Computed values

Formula & Space group & System & lab value & Functional & Remark & Ionisation energy [eV] \\
\hline
ordered Sn$_{0.5}$Ge$_{0.5}$O$_2$ & #65 & (1 0 0) facet, 6.5 Å slab & - & PBE+D3 & - & 8.15 \\
1T-hafnium diselenide & - & atomically thin sheet, 2-layer slab & - & PBE0@PBE & - & 6.26 \\
GaAlS3 & C2/m & (100) surface, 15.1 Å film & - & revPBE & - & 6.25 \\
ZrPtS$_2$Se$_2$ & #6 & atomically thin sheet, 2-layer slab & - & HSE06@PBE & doubtful & 5.43 \\
gamma-indium monoselenide & - & atomically thin sheet, 2-layer slab & - & r2SCAN+D3(BJ) & - & 5.91 \\
CaC$_2$ (calcium acetylide) & #139 & (0 0 1) facet, 12.7 Å slab & - & LDA & - & 6.09 \\
ordered ZnS$_{0.6}$Se$_{0.4}$ & #5 & (1 0 0) facet, 4.3 Å slab & - & PBEsol & - & 6.13 \\
4H-germanium & - & (0001) facet, 13.3-Å-thick slab passivated with hydrogen & - & LAK & - & 4.58 \\
Cd2AsBr & P3m1 & (11-20) surface, 6.7 Å film & - & PBEsol & - & 5.30 \\
BiSbSe3 & R3m & sheet, 2 layers & - & HSEsol & doubtful & 5.80 \\
zircon-type hafnium orthosilicate & - & (1 1 0) facet, 9.3 Å slab & - & PBE & - & 7.88 \\
zinc-blende CdTe & F-43m & (110) surface, 4.6 Å film & ionisation energy = 5.8 eV ((110) face) & revPBE & - & 5.27 \\
Mg3ZnO4 & R-3m & (11-20) surface, 6.0 Å film & - & HSE06 & - & 5.80 \\
ThSiO4 & I41/amd & (110) surface, 5.0 Å film & - & r2SCAN+SOC & - & 7.06 \\
GeS (germanium monosulfide) & - & atomically thin sheet & - & PBEsol+D3 & - & 5.14 \\
yellow-phase caesium lead iodide & - & (0 1 0) facet, 4.8 Å slab & CsPbI3 (orthorhombic perovskite, Pnma): ionisation energy = 6.25 eV (film, UPS with fitted band onset) & revPBE & - & 5.80 \\
ScNbC$_2$ & #166 & (10$\bar{1}$0) facet, 3.7 Å slab & - & AM05 & - & 3.30 \\
ordered Hg$_{0.25}$Zn$_{0.75}$S & #156 & (11$\bar{2}$0) facet, 5.8 Å slab & - & HSE06@PBE & - & 6.77 \\
chalcopyrite MgSiAs2 & I-42d & (110) surface, 8.4 Å film & - & HSEsol & - & 5.67 \\
In3GaTe2SeS & - & sheet & - & PBE+D3(BJ) & - & 5.66 \\
ordered Zr$_{0.5}$Ti$_{0.5}$O$_2$ & #7 & (0 1 0) facet, 14.9 Å slab & - & WC & - & 7.06 \\
2H-WSSe & #186 & atomically thin sheet, 2-layer slab & - & LDA & doubtful & 5.92 \\
Al$_3$N$_2$As & #44 & (1 0 0) facet, 9.9 Å slab & - & r2SCAN+SOC & - & 5.38 \\
ordered MoS$_{1.5}$Te$_{0.5}$ & - & atomically thin sheet & - & RPBE & doubtful & 5.95 \\